{"compound": "Y2ZnGeO6", "space_group": "R-3", "method": "LDA", "hole effective mass (harmonic mean over directions) [mₑ]": 1.595}
{"compound": "CsICl6", "space_group": "R-3m", "method": "LDA", "remark": "without LO-TO splitting", "top zone-centre optical mode [cm-1]": 284}
{"compound": "pyrite-type SiO2", "space_group": "Pa-3, cubic", "system": "under 3 GPa pressure", "measured": "SiO2 (P3121) at ambient pressure: volume = 12.58 Å³/atom (diffraction)", "method": "BKS (force field)", "volume [Å^3/atom]": 7.1}
{"compound": "TaNbAl", "space_group": "I4mm, tetragonal", "method": "HSE06", "remark": "doubtful: it includes the strain energy of another functional's geometry", "heat of formation [eV atom⁻¹]": -0.20}